First-principles data

| compound | space group | system | functional | remark | result | lab value |
|---|---|---|---|---|---|---|
| CsWTc2As3 | P21/m, no. 11 | - | r2SCAN with spin-orbit coupling | - | band gap with spin-orbit coupling in r2SCAN 0.10 eV | - |
| NiMn2Cl6 | P2/m, no. 10 | - | r2SCAN+U+rVV10 | the magnetic order is undecided | largest atomic moment 4.47 μB; magnetisation 0.49 T; lead of parallel spins over the best other order -25 meV per magnetic atom | - |
| ZnV2O6 | C2 | - | r2SCAN+U | - | density 2.21 g/cm³; energy above competing phases 44 meV/atom | - |
| Sr3PtCu2As3 | P-62m | - | r2SCAN+rVV10 | - | energy of formation -1.0 eV per atom | - |
| UFeNiSi2 | P4/nmm | - | r2SCAN | - | energy of formation -0.6 eV per atom | - |
| manganese bromide (MnBr2) | R3m, no. 160 | - | r2SCAN+U | - | density 4.19 g/cm³; energy above competing phases 69 meV/atom | MnBr2 (hexagonal, P-3m1): density = 4.39 g/cm³ |
| CeNi5Sb3 | Cmcm, no. 63 | - | r2SCAN | - | density 8.46 g/cm³; energy above competing phases 50 meV/atom; cohesive energy 4.27 eV/atom; states at Fermi level 0.66 per eV per atom | - |
| ZnCr2F6 | P21/c, no. 14 | - | r2SCAN | - | volume 12 Å³ per atom | - |
| SrTiGeO5 | C2/c, no. 15 | - | r2SCAN | - | shear modulus 49 GPa; Young's modulus 131 GPa | - |
| KBeF3 | P21 | - | r2SCAN+rVV10 | - | volume 13 Å³ per atom | - |
| NaInAl2S4 | P4/mcc, no. 124 | start: r²SCAN | G0W0 from r2SCAN | - | least direct gap by G0W0 from r2SCAN 1.12 eV; excess of the least direct gap over the band gap by G0W0 from r2SCAN 0.00 eV | - |
| CsCoO2 | Fdd2, no. 43 | transition: Néel | r2SCAN linear response, Monte Carlo | - | Néel temperature by linear response 753 K | CsCoO2 (Cmce): Néel temperature = 423.7 K (by muon-spin relaxation) |
| rocksalt tin monosulfide | - | compare: structure | LDA against the same structure | - | energy in LDA above the lower structure in its try's report 40 meV per atom | - |
| Pr2Hf4O11 | C2, no. 5 | - | PBE | - | volume 13 Å³ per atom | - |
| LaPd2In | R-3m, no. 166 | spin polarization neglected | r2SCAN | - | volume 22 Å³ per atom | LaPd2In (P63/mmc): volume = 21.84 Å³/atom (293 K, diffraction) |
| LaAc3Fe4O12 | Pm, no. 6 | element: Fe | PBEsol+U+V | - | mean U by linear response 6.17 eV; mean V to the ligands by linear response 0.87 eV; d share of the valence-band top by PBEsol+U+V 11 % | - |